First-principles data

Compound, Symmetry, Case, Functional, Remark, Result, expt.
hafnium dioxide, C2/m, "(010) surface, 11.8 Å film", WC, -, calculated band-gap energy 3.97 eV, bulk HfO2 (P21/c): band gap = 5.9 eV
2H-tantalum(IV) sulfide, P6₃/mmc, "Cd at the Ta position, 1 in 8", rVV10, -, substitution energy 3.85 eV, -
Rb2MnF5, P4/mmm, -, HSE, not the ground state, lattice parameter a 6.119 angstrom; cell parameter along the c axis 4.185 angstrom; D_calc 3.401 g/cm^3; average nearest-neighbor distance 2.183 angstrom; average bond length from Rb to its 10 closest atoms 3.032 angstrom, "a = 6.103, c = 4.14 Å (tetragonal, 298 K, X-ray diffraction)"
Hf₂PdH₂, I4/mmm, "neutral vacancy on the Hf sublattice, 25-atom cell, from the pure elements", GGA-PBEsol, -, E_form 1.97 eV, -
B20 PtAl, P2₁3, "In at the Pt position, 1 in 16", TASK, -, density of states within about 0.4 eV of the Fermi energy 0.177 states/eV per atom, -
Al₃PAs₂, I4̄m2, "neutral interstitial H atom, 30-atom cell", mBEEF, -, optical absorption threshold at 10 per micron 3.483 eV; reflectance R at λ = 589 nm 23.78 %; refractive index at a wavelength of 589 nm 2.888; imaginary part of the refractive index at 589 nm 0.201; refractive index at a wavelength of 193 nm 1.636; imaginary part of the refractive index at 193 nm 2.874, -
Y6VO12, R-3, "neutral Y vacancy, 38-atom cell", r²SCAN, doubtful, density of states within about 0.4 eV of the Fermi energy 0.129 states/eV per atom; total spin magnetic moment of the cell 5 Bohr magnetons; maximum site-projected spin moment 0.724 Bohr magnetons, -
YScCS, R3m, "(112̄0) surface, 5.3 Å film", EV93, -, ionization potential (IP) 2.86 eV, -